NaTa3O8 (Pmmn, no. 59) / HSE06@PBE / calculated direct band gap: 5.072 eV
MoWSe4, sheet / LDA (VWN) / calculated direct band gap: 1.462 eV
Sc2BiAlO6 (R3), +6.75% shear strain between [11-20] and [0001] / r2SCANh / calculated direct band gap: 3.617 eV
HfZrO4 (Pc) / PBE0@PBE / calculated direct band gap: 6.942 eV
GaInN2 (P-62m, no. 189) / HSE06@PBE / calculated direct band gap: 1.369 eV; vs measured: In0.5Ga0.5N (alloy, wurtzite, P63mc): band gap = 1.75 eV (film, 295 K, optical absorption)
W2S3Se (Pmm2, no. 25) / HSE06@PBE / calculated direct band gap: 1.722 eV
HfZrCl8 (P2, no. 3), biaxial ε∥ = +0.5%, (001) plane / PBE+D3(BJ) / calculated direct band gap: 3.630 eV
BaPbSn2O6 (Amm2, no. 38) / GW (G0W0@PBE) / calculated direct band gap: 3.036 eV
ZrSn2S6 (C2/m), -1.5% biaxial strain in the (001) plane / HSE06@PBE / calculated direct band gap: 2.229 eV
tetragonal PbTiO3 (P4mm), -0.5% uniaxial strain along [001] / LDA / calculated direct band gap: 2.143 eV
HfPtS2Se2, freestanding sheet / PBE0@PBE / calculated direct band gap: 2.549 eV
SrCaHf2O6 (I-42m, no. 121) / PBEsol / calculated direct band gap: 4.098 eV
ScAlN2 (P4/mmm, no. 123), +4.5% shear deformation between [100] and [001] / SCAN / calculated direct band gap: 0.965 eV
α-Zr2N2S / HSE06@PBE / calculated direct band gap: 2.787 eV
Pb2HfTiO6 (Amm2, no. 38) / SCAN / calculated direct band gap: 2.649 eV
La2LuAlO6 (C2/m, no. 12) / HSE06@PBE / calculated direct band gap: 6.186 eV